Q: What does LDA (rigid bands) give for H|Si1Ge1|H at +0.27% strain with 19×10¹² holes per cm²?
A: The Stark shift of the band gap is -20 meV, the applied gate bias is -1.72 V and the CET is 1.69 nm.

Q: What does GW (G0W0@r²SCAN) give for Be3BaO4H (Pmn21)?
A: The calculated bandgap energy is 7.0 eV.

Q: What does r2SCAN give for LiCl (P63mc)?
A: The E_form is -2.1 eV per atom.
In the lab, LiCl (Fm-3m) shows a formation enthalpy of -408.5 kJ/mol (compiled standard enthalpy).

Task: estimate the r2SCAN result for Ra2P2O7 (Pnma).
Answer: ρ 5.36 g/cm³, decomposition energy ΔEd (compound minus competing phases) -27 meV atom⁻¹ and E_coh 5.65 eV per atom